DFT results

Formula & Space group & System & Method & Mean atomic volume [A^3/atom] & lab value \\
\hline
CN$_3$Ti$_8$ & P2/m, no. 10 & +1.5% [010] uniaxial strain & DFT (PBEsol) & 12 & - \\
Al$_4$Ga$_4$N$_7$P & Cm, no. 8 & under biaxial strain of +2.4% in the (010) plane & DFT (PBEsol) & 12 & - \\
MnNiPbRh & F$\bar{4}$3m, no. 216 & - & DFT (PBEsol) & 15 & - \\
In3AuSn & Cm & -3% uniaxial strain along [010] & DFT (PBE) & 26 & - \\
O$_8$W$_3$Zr & P2/m, no. 10 & - & DFT (r2SCAN) & 12 & - \\
Al$_2$LaLuO$_6$ & P$\bar{3}$m1, no. 164 & under biaxial strain of +1.5% in the (11$\bar{2}$0) plane & DFT (r2SCAN) & 13 & - \\
B2 CuPd & Pm$\bar{3}$m, no. 221 & - & PW91 & 14 & volume 13.34 Å³/atom (diffraction) \\
AgAl2Au & Cmmm & - & DFT (LDA) & 16 & - \\
HfO$_6$Sr$_2$Ti & P4/mmm, no. 123 & - & DFT (PBE) & 13 & - \\
O$_5$TiW & Amm2, no. 38 & - & DFT (PBE) & 13 & - \\
AgCu$_4$Pt & Pm, no. 6 & under biaxial strain of +1% in the (001) plane & EAM (force field) & 13 & - \\
GeScY & I4/mmm, no. 139 & - & DFT (r2SCAN) & 23 & - \\
N$_3$PPt & Amm2, no. 38 & - & PET-OMAD-S (machine-learned potential) & 16 & - \\
InMn$_2$O$_6$Sc & P$\bar{3}$m1, no. 164 & - & DFT (PBEsol) & 11 & - \\
L12 Pt3In & Pm-3m & -0.8% biaxial strain in the (111) plane & DFT (LDA) & 16 & unstrained Pt3In (Pm-3m): volume 15.86 Å³/atom (diffraction) \\
Mg$_4$SeTe$_3$ & Pmm2, no. 25 & - & r²SCAN+D3(BJ) & 31 & - \\
perovskite InLaO$_3$ & - & - & DFT (PBE) & 14 & volume 13.97 Å³/atom (295 K, diffraction) \\
O$_2$Si & Fddd, no. 70 & +1% [100] uniaxial strain & SevenNet-l3i5 (machine-learned potential) & 14 & unstrained O2Si (P3221): volume 12.56 Å³/atom (diffraction) \\
Ag$_5$BrCl$_4$ & C2/m, no. 12 & under biaxial strain of -3% in the (001) plane & DFT (PBEsol) & 20 & - \\
BCo$_2$ & I4/mcm, no. 140 & - & SevenNet-l3i5 (machine-learned potential) & 9 & volume 8.85 Å³/atom (diffraction) \\
zinc-blende AlAs & - & under biaxial strain of -2% in the (001) plane & MACE-MPA-0 (machine-learned potential) & 23 & unstrained AlAs (F-43m): volume 22.67 Å³/atom (diffraction) \\
HfLi$_5$P$_3$ & C2/c, no. 15 & under biaxial strain of -2.4% in the (001) plane & DFT (PBEsol) & 17 & - \\
GaNbO$_4$ & Pmc2$_1$, no. 26 & - & DFT (PBEsol) & 16 & GaNbO4 (C2): volume 12.59 Å³/atom (diffraction) \\
GaIn$_3$N$_6$Sc$_2$ & Cm, no. 8 & under biaxial strain of -2.4% in the (001) plane & DFT (PBEsol) & 11 & - \\